When bulk CuGaSe2 (chalcopyrite, I-42d) is measured, the band gap is 1.68 eV (300 K). According to vdW-DF2, the (110) surface of chalcopyrite CuGaSe2 in I-42d (5.9 Å film) has a computed band gap of 0.89 eV.
According to WC, In(Si) (site 1 of 7) in ordered Sn0.125Si0.875 in #156 (substituted fraction x = 1/28) has a density of states N(E) averaged over approximately EF ± 0.4 eV of 0.119 states/eV per atom.
According to PBEsol, the (11-20) face of Mg2PCl in #187 (film 6.7 angstroms in thickness) has a surface energy σ of 0.36 J m-2.
According to PBEsol, a neutral Be vacancy in Be4NiSi in F-43m (24-atom cell) (remark: doubtful) has a density of states N(E) averaged over approximately EF ± 0.4 eV of 0.262 states/eV per atom.
According to LDA, MgCdZn2O4 in P3m1 has a second-order elastic constant C13 of 110.7 GPa, a second-order elastic constant C33 of 217.4 GPa, a second-order elastic constant C44 of 24.96 GPa, a Poisson's ratio from the Hill-averaged bulk and shear moduli of 0.391, a polycrystalline longitudinal sound velocity of 5.718 km/s and an isotropic aggregate VS of 2.423 km/s.
According to PBE+D3(BJ), a sheet of WTeS in C2/m (1 layer) has a formation energy from the elements of -0.38 eV atom⁻¹.
According to HSE06@PBE, the (100) face of Bi2O2S in #139 (film 7.6 angstroms in thickness) has an electron affinity χ of 3.05 eV.
According to optB86b-vdW, the (001) face of NbTiN2 in #141 (film 10.7 angstroms in thickness) has a density of states N(E) averaged over approximately EF ± 0.2 eV of 0.454 states/eV per atom.
At the r2SCAN level, Co3Nb in #194 shows a density of states N(E) averaged over approximately EF ± 0.2 eV of 0.867 states/eV per atom.
When Te (P3121) is measured, the volume is 33.77 Å³/atom (diffraction). At the PET-OMat-S (machine-learned potential) level, trigonal Te in #152 shows an average volume per atom of 35.2 A^3/atom.
According to PET-OMAD-S+D3(BJ) (machine-learned potential), the (11-20) face of Al2InP3 in #156 (film 7.9 angstroms in thickness) has a surface energy σ of 1.13 J m-2.
According to PBE, V(Ga)^× (next to 3 As and 1 P) in Ga4N2PAs in #156 (supercell of 32 atoms) has an average outward breathing displacement of the defect's nearest neighbours of -0.329 Å and a largest displacement magnitude among host-lattice atoms of 0.390 Å.
According to PET-MAD-S 1.6+D3(BJ) (machine-learned potential), a 2D sheet of monoclinic InSe (1-layer) has a formation energy from the elements of -0.51 eV atom⁻¹.
According to PBE, the (11-20) surface of GaScN2 in R3m (6.6 Å film) has a valence band maximum below the vacuum level of 4.25 eV.
At the HSE06@PBE level, the (11-20) face of AlIn2As3 in #156 (film 4.2 angstroms in thickness) shows a computed band gap of 2.28 eV.
According to PET-MAD-S 1.6 (machine-learned potential), Ag2Au3In5 in Pm has a formation energy from the elements of -0.13 eV atom⁻¹.
According to MACE-MPA-0 (machine-learned potential), Hf2SiGeO8 in #65 has a formation energy from the elements of -2.89 eV atom⁻¹.
According to EAM (force field), the (010) surface of Fe3Co2Ni in Cmmm (11.7 Å film) has a surface energy σ of 1.72 J m-2.
At the PET-MAD-S 1.6 (machine-learned potential) level, Si3Ge5 in P-43m shows an average volume per atom of 21.8 A^3/atom.
At the GFN1-xTB (tight binding) level, ordered AlAs0.25P0.75 in #215 shows a polycrystalline longitudinal sound velocity of 6.628 km/s, an isotropic aggregate VS of 3.659 km/s and a Debye temperature from elastic constants of 437.0 K.
At the MACE-MPA-0 (machine-learned potential) level, ZrCdO3 in #155 shows a GH of 34.95 GPa, an aggregate Young's modulus Y (VRH) of 96.16 GPa, a second-order elastic constant C11 of 203.6 GPa, a second-order elastic constant C12 of 127.2 GPa, a second-order elastic constant C13 of 86.37 GPa and a second-order elastic constant C33 of 171.0 GPa.
According to LAK, Ti(Si)^× (7-fold site) in NiTiSi4 in #166 (supercell of 24 atoms) has a density of states N(E) averaged over approximately EF ± 0.4 eV of 0.486 states/eV per atom.
According to PET-OMat-S (machine-learned potential), W(Mo)^× (site 1 of 2) in ordered W0.25Mo0.75Te2 in #187 (36-atom cell, μi = μi(pure element)) (remark: doubtful: it includes the strain energy of another functional's geometry) has a formation enthalpy of 0.60 eV.
As measured, Y2O3 (Ia-3) has a shear modulus of 67 GPa. As measured, Y2O3 (cubic, Ia-3) has a Young's modulus of 179 GPa (ceramic). At the PBEsol level, Y2O3 in #167 shows a GH of 64.66 GPa, an aggregate Young's modulus Y (VRH) of 169.2 GPa, a second-order elastic constant C11 of 269.8 GPa, a second-order elastic constant C12 of 136.9 GPa, a second-order elastic constant C13 of 94.70 GPa and a second-order elastic constant C33 of 177.3 GPa.
At the r2SCAN level, the (110) face of zinc-blende FeN in #216 (film 5.9 angstroms in thickness) (remark: doubtful) shows a computed direct band gap of 0.292 eV.
According to PET-OMat-S (machine-learned potential), Al2In3PAs4 in #8 has an average volume per atom of 26.3 A^3/atom.
According to LDA (VWN), the (100) face of ordered Mo0.5W0.5Si2 in #65 (film 9.0 angstroms in thickness) (remark: doubtful: it includes the strain energy of another functional's geometry) has a surface energy σ of 2.56 J m-2.
According to r2SCAN, Ti(i)^× in Ti3Ag2TeP6O24 in #146 (36-atom cell, μi = μi(pure element)) (remark: doubtful: it includes the strain energy of another functional's geometry) has a formation enthalpy of -0.96 eV.
At the r2SCAN level, Fe(Al) in ordered Al0.25In0.75N in #215 (substituted fraction x = 1/4) shows a unit-cell edge length a of 4.846 Å, an average of the 4 shortest interatomic distances from the doping site of 1.985 Å and a ΔV_atom/V_atom of 0.750 %.
At the HSE06 level, V(C)^× (site 7 of 8) in HfSi7C8 in #6 (supercell of 32 atoms) shows a computed ε(lowest unoccupied) − ε(highest occupied) of 0.000 eV.
According to LDA, a 2D sheet of CrBr3 in #148 (number of layers: 2) has a total magnetic moment per atom of 0.75 μB/atom.
At the MACE-MPA-0 (machine-learned potential) level, Cu(Rh) in Rh (substituted fraction x = 1/27) shows a substitutional energy of 0.30 eV.